formula	space group	system	theory	remark	result	experimental value
Ag12Sn3Au	Fmm2	-	AM05	doubtful: it includes the strain energy of another functional's geometry	formation energy -0.04 eV atom⁻¹	-
C4H5BrN2O	P-1	at 2 GPa	r²SCAN+D4	-	cell volume per atom 9.7 Å³ per atom	C4H5BrN2O (P-1) at ambient pressure: volume 11.53 Å³/atom (293 K, diffraction)
LaCu3P2	P-3m1	-	PBEsol	-	formation energy -0.64 eV atom⁻¹	-
ordered CdSe0.125Te0.875	Pmm2	-	PBEsol	-	me* 0.05 m_e	-
Fe5Si	C2/m	non-spin-polarized	PBEsol	-	cell volume per atom 10.2 Å³ per atom	-
Cd2PbO4	Pbam	-	r2SCAN	-	bulk modulus 137 GPa	-
ordered Na0.5Li0.5ScS2	P3m1	(0001) plane strained biaxially by -4.5%, remaining dimensions unchanged	MS2	-	me* 0.69 m_e	-
Zr5FeZn4	P4/mmm	-	LDA	-	theoretical band gap Eg 0.00 eV	-
Pb3SnSe2Te2	P4/mmm	-1.5% uniaxial strain along [110]	MS1	-	strain energy per atom 2.991 meV/atom; longitudinal stress in uniaxial tension (+) or compression (−) -2.050 GPa	-
Ni7PtSn8	P-3m1	uniaxial ε_[1-100] = -2.25%, ε⊥ = 0	r²SCAN+SOC	-	D(E) averaged from about 0.4 eV below to about 0.4 eV above EF 0.430 states/eV per atom	-
AgInSe2	P42/m	-	AM05	-	cell volume per atom 34.7 Å³ per atom	AgInSe2 (I-42d): volume 27.00 Å³/atom (diffraction)
ScSb3Se4Te2	-	freestanding sheet, uniaxial strain εyy = +1%, y in-plane and ⊥ shortest lattice vector	PBEsol	-	theoretical smallest valence-to-conduction band gap at the same k-point 1.067 eV	-